lithium oxide (Pn-3m, cubic) by GGA-PBE (remark: without LO-TO splitting) → maximum zone-center phonon frequency (no LO-TO splitting) 735 cm^-1 [lab value: Li2O (antifluorite, Fm-3m): highest zone-centre phonon 520 cm⁻¹ (powder, Raman spectroscopy)]
LiCaSn (P-6m2, hexagonal) by PET-OMat-S (machine-learned potential) → lowest Γ-point phonon frequency excluding acoustic modes (imaginary reported as negative) 60.65 cm^-1
AcN (P63mc), +1.5% biaxial strain in the (0001) plane by TPSS (remark: doubtful: the gap is so narrow that the bands may be crossed or inverted) → theoretical electronic band gap 0.14 eV
BST50 (I4mm, tetragonal), under biaxial strain of +2.4% in the (001) plane, other dimensions fixed by GGA-PBEsol (remark: doubtful) → hole eff. mass (directional harmonic avg.) 1.192 m0
HgZnS2 (P3m1, trigonal), -3.6% biaxial strain parallel to (0001) by GGA-PBEsol → atomic volume 21.2 A^3/atom
Ti (Fm-3m) by CHGNet 0.3.0 (machine-learned potential) → G_H 6.06 GPa, Young's modulus E in the Hill approximation 17.75 GPa, c11 87.93 GPa, c12 81.40 GPa, c44 9.16 GPa, Hill-averaged Poisson ratio 0.465 [lab value: Ti (P63/mmc): Young's modulus 103 GPa (in compression); Ti (hcp, P63/mmc): Poisson's ratio 0.321; Ti (phase not stated): shear modulus 44 GPa (listed as C44 of isotropic polycrystal)]
hexagonal La2O2S (P-3m1), -1.2% biaxial strain in the (10-10) plane by GGA-PBEsol → static dielectric constant ε_0 15.8
AlBN2 (P-3m1, trigonal) by r2SCAN+rVV10 (remark: doubtful) → formation energy per atom -0.56 eV per atom
Cd4S3Se (P3m1) by GGA-PBE (remark: doubtful) → static dielectric constant ε_0 10.5
FePtNi2 (P3m1, trigonal) by GGA-PBE → theoretical electronic band gap 0.00 eV
Ga3Sb3Se4Te5 (Cm, monoclinic) by PBE+D3(BJ) → calculated density 6.361 g/cm³, average nearest-neighbor distance ⟨d_NN⟩ 2.735 Å, length of lattice vector a 19.31 Å, cell parameter along the b axis 4.003 Å, unit cell dimension c 13.23 Å, lattice angle β of the conventional cell 128.7 degrees
hcp cadmium (P63/mmc, hexagonal), -1% biaxial strain parallel to (0001) by AM05 (remark: without LO-TO splitting) → maximum zone-center phonon frequency (no LO-TO splitting) 125 cm^-1